cubic Cs₂PoBr₆ (space group No. 225)
functional: HSE
calculated E_gap: 3.16 eV

triclinic C₂₄H₃₄N₄NiS₄ (space group No. 2)
functional: HSE
calculated E_gap: 3.61 eV

hexagonal Bi(BF₄)₃ (space group No. 176)
functional: HSE
calculated E_gap: 7.96 eV

tetragonal KMnClF₂ (space group No. 123)
functional: HSE
calculated E_gap: 5.37 eV

cubic Ra₂ZnMoO₆ (space group No. 225)
functional: HSE
calculated E_gap: 3.57 eV

PuP2ClO8 (space group C2/m)
functional: HSE
calculated E_gap: 0.78 eV

hexagonal ScHS (space group No. 187)
functional: HSE
calculated E_gap: 1.71 eV

Hf2V3Mn (space group R-3m)
functional: r²SCAN
calculated E_gap: 0.00 eV

C7H11ClN2OS (space group C2)
functional: HSE
calculated E_gap: 5.01 eV

triclinic C₁₃H₃₂Br₂N₂O₂ (space group No. 1)
functional: HSE
calculated E_gap: 6.17 eV

rhombohedral Na₈Si₇O₁₈ (space group No. 166)
functional: HSE
calculated E_gap: 6.50 eV

tetragonal Ce₂Cu₂O₂TeSe (space group No. 99)
functional: HSE
calculated E_gap: 2.23 eV

monoclinic Ag₂Bi₂PdO₆ (space group No. 12)
functional: HSE
calculated E_gap: 1.38 eV

KYCu2As2 (space group P-3m1)
functional: r²SCAN
calculated E_gap: 0.00 eV

double perovskite La₂MgPtO₆
functional: HSE
calculated E_gap: 3.90 eV

trigonal SrRu₂O₆ (space group No. 162)
functional: HSE
calculated E_gap: 2.35 eV
experiment: band gap = 0.4 eV (single crystal, 10 K, Ru L3 RIXS)